| Formula | Symmetry | Functional | Result | experiment |
|---|---|---|---|---|
| tetragonal mercury beryllium telluride (Hg4BeTe5) | I-4 | HSE06 | theoretical minimum direct band gap 0.69 eV | - |
| rhombohedral titanium tin chloride (TiSnCl6) | R3 | HSE06 | theoretical minimum direct band gap 2.07 eV | - |
| orthorhombic tetraindium triselenide | Pnnm | HSE06 | theoretical minimum direct band gap 0.62 eV | band gap 0.65 eV (approximate) |
| monoclinic titania | C2/m | HSE06 | theoretical minimum direct band gap 4.69 eV | TiO2 (anatase, I41/amd): smallest direct gap 3.98 eV (experiment quoted from earlier work) |
| tetragonal magnesium osmium oxide (MgOs2O6) | P4_2/mnm | HSE06 | theoretical minimum direct band gap 1.54 eV | - |
| monoclinic CsSbTe4 | P2_1/c | HSE06 | theoretical minimum direct band gap 0.52 eV; theoretical energy gap including spin-orbit interaction 0.37 eV | - |
| RbPaO3 | Pm-3m | HSE06 | theoretical minimum direct band gap 5.26 eV; mass density 7.27 g/cm3; E_hull (compound itself excluded from the hull) -154 meV/atom | - |
| monoclinic silver bismuth tungsten oxide (Ag2Bi2WO7) | Cc | HSE06 | theoretical minimum direct band gap 2.88 eV | - |